DFT results

- Pb4SnS4Se [R-3m, no. 166], ε_biax = -2% in the (0001) plane: PET-MAD-S 1.6 (machine-learned potential) volume 26 Å³ per atom
- IBrCl2 [P-1, no. 2]: MACE-MPA-0+D3(BJ) (machine-learned potential) (remark: doubtful: it relaxed to a cell whose proportions differ from the given one's by over 8%) volume 34 Å³ per atom
- CdN6 [C2, no. 5], uniaxial strain ε = -2.4% along [100]: SevenNet-l3i5+D3(BJ) (machine-learned potential) volume 13 Å³ per atom
- Pb3CdSe2Te2 [R3m, no. 160]: LDA volume 28 Å³ per atom
- CsKPdICl3 [Pm]: r2SCAN volume 36 Å³ per atom
- BaMg2Sb2 [I4/mmm, no. 139]: MACE-MPA-0 (machine-learned potential) volume 31 Å³ per atom [experimental value: BaMg2Sb2 (P-3m1): volume 31.92 Å³/atom (diffraction)]
- CaMg3O4 [Cmmm, no. 65]: LDA volume 10 Å³ per atom
- Ag2CuSn [Imm2, no. 44]: PBEsol volume 17 Å³ per atom